Calculated properties

[r²SCAN] SrCuInS3 (P21/m) (remark: doubtful): harmonic mean of the directional hole effective masses = 1.240 m_0
[r²SCAN] MgPbS₂ (R3̄m): harmonic mean of the directional hole effective masses = 0.347 m_0
[PET-OMat-S (machine-learned potential)] tetragonal zirconium trialuminide: mean atomic volume = 17.5 Å³/atom [observed: volume 17.34 Å³/atom (diffraction)]
[r²SCAN] Mn₂TiSe₄ (Cm): DOS near EF (about ±0.2 eV) = 0.271 states/eV per atom, DOS spin polarization near EF = 87.17 %, highest spin moment of any atom = 4.430 μB
[optB88-vdW] AgP2VS6 (P2/c) (remark: not the ground state): total magnetic moment per atom = 0.20 μB/atom
[PBEsol] Zr₅NbC₆ (C2/m): ΔEf = -0.90 eV per atom
[r²SCAN+SOC] YCu4Zn2 (I4/mmm), (100) surface, 6.4 Å film: work function = 4.17 eV
[r²SCAN] Zn₆Hg₂S₆TeSe (Imm2): harmonic mean of the directional hole effective masses = 0.294 m_0, ΔH_mix relative to Zn₃HgS₃Se (Amm2) and Zn₃HgS₃Te (Amm2) = 1.986 meV per atom
[vdW-DF3-opt2] ZrIr (Cmcm), (001) surface, 8.6-Å-thick slab: work function = 4.40 eV
[r²SCAN] L10 AuCu, Mo atom occupying an Au lattice site (Mo_Au), 1/16 substitution: DOS near EF (about ±0.4 eV) = 0.363 states/eV per atom
[HSE06] PtIn₂ (I4/mcm), (101) surface, 8.5-Å-thick slab (remark: doubtful: it includes the strain energy of another functional's geometry): E_surf = 0.82 J/m^2
[r²SCAN+SOC] Rh₃Cu₇ (C2/m), (110) surface, 14.1-Å-thick slab: work function = 4.70 eV
[r²SCAN] MnCo₃B₂ (Fmm2), (110) surface, 7.2-Å-thick slab: total magnetic moment per atom = 1.22 μB/atom
[PBEsol] Ta₂CoRu₃ (R3̄m): DOS near EF (about ±0.4 eV) = 1.195 states/eV per atom
[PBEsol+DMFT] zinc-blende cadmium telluride, Nb atom occupying a Cd lattice site (Nb_Cd), dopant: Nb, 25%: maximum long-time d-shell magnetic moment in the paramagnetic phase = 2.470 μB, max. instantaneous d moment = 2.793 μB
[PBEsol+DMFT] ScRhAu₂ (I4̄m2), (100) surface, 6.1-Å-thick slab: maximum long-time d-shell magnetic moment in the paramagnetic phase = 0.090 μB, max. instantaneous d moment = 1.142 μB, ratio of the quasiparticle effective mass to the band mass = 1.078
[r²SCAN] Ag2CuInSe4 (I-42m), (100) surface, 14.2 Å film: E_surf = 0.30 J/m^2
[HSE06] MgY₂S₄ (Cmc2₁), neutral Mg vacancy (V_Mg), 28-atom supercell, elemental reference states (remark: doubtful: it includes the strain energy of another functional's geometry): formation energy E_f = 6.58 eV
[r²SCAN] Sr4BiSbO (Cmcm): ΔEf = -1.78 eV per atom
[HSE06] BaSrBiAt (R3m), (112̄0) surface, 10.0-Å-thick slab: electron affinity (EA) = 2.58 eV
[HSE06] CoIn₆ (P4/mmm), neutral In vacancy (V_In) (site 3 of 3), supercell size: 28 atoms: DOS near EF (about ±0.4 eV) = 0.441 states/eV per atom
[SCAN+rVV10] Hf₃GaC (Cmcm), neutral Hf interstitial (Hfᵢ), supercell size: 30 atoms: DOS near EF (about ±0.4 eV) = 0.496 states/eV per atom
[HISS] CuFe₂S₃ (Pnma), (010) surface, 4.8-Å-thick slab (remark: doubtful): theoretical minimum direct band gap = 0.643 eV
[HSE06] YAuCuIn, (110)-cut slab, approx. thickness 10 Å, Pt instead of the outermost Au (remark: doubtful): DOS near EF (about ±0.2 eV) = 0.481 states/eV per atom